{"compound": "NdCu9Al2", "space_group": "I41/amd", "method": "r2SCAN", "volume [Å³ per atom]": 13.9}
{"compound": "TiFe5Co6", "space_group": "Cmmm", "method": "r2SCAN", "volume [Å³ per atom]": 11.7}
{"compound": "CsRb2HTe", "space_group": "P4/mmm", "method": "r2SCAN+rVV10", "volume [Å³ per atom]": 36.1}
{"compound": "Ca3(AsO4)2", "space_group": "R-3m", "method": "r2SCAN", "volume [Å³ per atom]": 12.5}
{"compound": "FeRhAs4", "space_group": "P2/m", "method": "r2SCAN", "volume [Å³ per atom]": 16.3}
{"compound": "TlCmS2", "space_group": "R-3m", "method": "r2SCAN+rVV10", "volume [Å³ per atom]": 26.8}
{"compound": "AlSiAsSe", "space_group": "P3m1", "method": "r2SCAN+rVV10", "volume [Å³ per atom]": 24.0}
{"compound": "Mg6AuGa2", "space_group": "Immm", "method": "r2SCAN", "volume [Å³ per atom]": 22.2}
{"compound": "Bi2Se3", "space_group": "C2/m", "experimental value": "Bi2Se3 (R-3m): volume = 28.38 Å³/atom (diffraction)", "method": "r2SCAN+rVV10", "volume [Å³ per atom]": 28.8}
{"compound": "LaMnCuSi2", "space_group": "I-4m2", "method": "r2SCAN", "volume [Å³ per atom]": 17.9}
{"compound": "ordered Cd0.5Zn0.5S2C2N2", "space_group": "I-4", "method": "r2SCAN", "volume [Å³ per atom]": 20.1}
{"compound": "La2YRu", "space_group": "Pnma", "method": "r2SCAN", "volume [Å³ per atom]": 29.5}
{"compound": "Mn2Pd8S", "space_group": "P4/mmm", "method": "r2SCAN", "volume [Å³ per atom]": 15.0}
{"compound": "CsLaFeS3", "space_group": "P2_1/m", "method": "r2SCAN+rVV10", "volume [Å³ per atom]": 30.4}
{"compound": "Ca2LaNbO6", "space_group": "R3", "method": "r2SCAN", "volume [Å³ per atom]": 14.4}
{"compound": "RbLi2RuCl8", "space_group": "P-1", "method": "r2SCAN+rVV10", "volume [Å³ per atom]": 25.5}
{"compound": "half-Heusler ZrNiSb", "method": "r2SCAN", "volume [Å³ per atom]": 19.0}
{"compound": "PdAu2Zn4", "space_group": "Cmmm", "method": "r2SCAN", "volume [Å³ per atom]": 16.2}
{"compound": "Cd4SiSe6", "space_group": "Cc", "experimental value": "volume = 25.83 Å³/atom (diffraction)", "method": "r2SCAN+rVV10", "volume [Å³ per atom]": 26.0}
{"compound": "ScZr2Ru3", "space_group": "P4/mmm", "method": "r2SCAN", "volume [Å³ per atom]": 17.0}
{"compound": "Zr5O2N", "space_group": "C2/c", "method": "r2SCAN", "volume [Å³ per atom]": 15.0}
{"compound": "SrIrAl", "space_group": "P4/nmm", "method": "r2SCAN", "volume [Å³ per atom]": 22.6}
{"compound": "BaPdAl2", "space_group": "Cmcm", "method": "r2SCAN", "volume [Å³ per atom]": 24.7}
{"compound": "Na3GaP2", "space_group": "Ibam", "method": "r2SCAN", "volume [Å³ per atom]": 22.6}